We ran PBEsol on MnP-type PdSi [Pnma] and found that its N(E) within ~0.4 eV of E$_F$ is 0.279 states/eV per atom.

When TaAu$_3$S$_2$Te$_2$ [Cmm2] is calculated with MACE-MPA-0 (machine-learned potential), the formation enthalpy is -0.30 eV per atom.

We ran PBEsol on Al$_2$NiPt [P2$_1$] ((010) plane strained biaxially by +1.6%, remaining dimensions unchanged) (remark: doubtful) and found that its N(E) within ~0.2 eV of E$_F$ is 0.234 states/eV per atom.

When Nb$_2$TiZrN$_4$ [R3m] is calculated with MS2, the N(E) within ~0.2 eV of E$_F$ is 0.395 states/eV per atom.

When V$_3$WSe$_7$Te [P3m1] (with the lattice vectors of WMo$_3$Se$_7$Te) is calculated with vdW-DF2, the N(E) within ~0.4 eV of E$_F$ is 0.318 states/eV per atom, the spin polarization near the Fermi level is -26.61 % and the largest local magnetic moment (spin contribution) is 1.096 μ_B.

We ran PBEsol on Hf8Si7Ge [Fmmm] (on the lattice of Ti8Si7Ge) and found that its mean nearest-neighbour distance is 2.615 angstrom and its mean Hf-site bond distance (CN = 12) is 2.732 angstrom.

Measurements on BiFeO3 (perovskite) find a saturation moment per atom of 0.01 μB (in a saturating field, 5 K, weak ferromagnetism of canted antiferromagnet, epitaxial film, SQUID magnetometry). When BiFeO3 [P4mm] is calculated with rev-vdW-DF2, the total magnetic moment per atom is 0.00 μB per atom.

When ordered Ge$_{0.5}$Si$_{0.5}$O$_2$ [F-43m] (with the lattice vectors of ZrSiO$_4$) is calculated with HSE06, the theoretical minimum direct energy gap is 3.071 eV.

When HfMoB4 [Pmmm] is calculated with MACE-MPA-0 (machine-learned potential), the formation enthalpy is -0.67 eV per atom.

As measured, unstrained BiCuS2 (Pnma) has a band gap of 1.65 eV (approximate value). When BiCuS$_2$ [I-42d] (with the lattice vectors of CuInS$_2$) is calculated with r2SCAN0, the theoretical minimum direct energy gap is 1.857 eV.

As measured, unstrained CsF (Fm-3m) has a volume of 27.11 Å³/atom (diffraction). We ran PBEsol on rock-salt caesium fluoride (+1.5% biaxial strain parallel to (001)) and found that its V/N is 27.0 Å³/atom.

When MnCo [Pm-3m] is calculated with MEAM (force field), the bulk elastic modulus is 177 GPa.